With r2SCAN+D3(BJ)-ATM, we obtain for Ba2CuO2F in R-3m, No. 166 (-1% (0001) biaxial strain) a volume of 21.2 Å³/atom.
Calculations on HgPb3S2Te2 in Cm, No. 8 with HISS yield a volume of 33.5 Å³/atom.
Calculations on Mg2PtO4 in Cmmm, No. 65 with DFT (PBEsol) yield a volume of 11.1 Å³/atom.
Calculations on RbInS2 in I4/mcm, No. 140 with optB88-vdW yield a volume of 27.8 Å³/atom. In experiments on RbInS2 (C2/c), the volume is 29.33 Å³/atom (diffraction).
With r2SCAN+SOC, we obtain for TaIn2 in P4/mmm, No. 123 a volume of 21.4 Å³/atom.
Calculations on Sc2InGaN4 in Cmmm, No. 65 with PET-OMAD-S+D3(BJ) (machine-learned potential) yield a volume of 10.9 Å³/atom.
Calculations on CdHgVO4 in Cm with PET-OMat-S (machine-learned potential) yield a volume of 14.4 Å³/atom.
Calculations on MgMoPd6 in P4/mmm, No. 123 with LAK yield a volume of 16.1 Å³/atom.
With DFT (PBEsol), we obtain for MgY2SnN4 in I-42m, No. 121 a volume of 16.0 Å³/atom.
Calculations on GeHfO4 in C2221, No. 20 with HSE06 hybrid DFT yield a volume of 25.1 Å³/atom. In experiments on GeHfO4 (I41/a), the volume is 10.34 Å³/atom (diffraction).
With r2SCAN meta-GGA, we obtain for PbGeP2 in I-42d, No. 122 a volume of 24.0 Å³/atom.
Calculations on Sr2Ag2AsPO8 in Amm2, No. 38 (-1% [010] uniaxial strain) with PET-MAD-S 1.6 (machine-learned potential) yield a volume of 14.6 Å³/atom.